germanium monoselenide, isolated sheet, in-plane strain: +3%, biaxial / LDA / E_vac − E_CBM: 3.83 eV
cubic ReO3 (space group Pm-3m) / PET-OMat-S (machine-learned potential) (remark: without LO-TO splitting) / highest phonon wavenumber at q = 0 (without LO–TO splitting): 682 1/cm
t-tellurium, under biaxial strain of -0.8% in the (0001) plane / PBE+D3 (remark: without LO-TO splitting) / highest phonon wavenumber at q = 0 (without LO–TO splitting): 131 1/cm; vs observed: unstrained Te (P3221): highest zone-centre phonon 141 cm⁻¹ (Raman at room temperature)
In6AlGaS8 (space group #38), +2.4% biaxial (010) strain at constant perpendicular cell length / HSE06@PBE / theoretical electronic band gap: 1.47 eV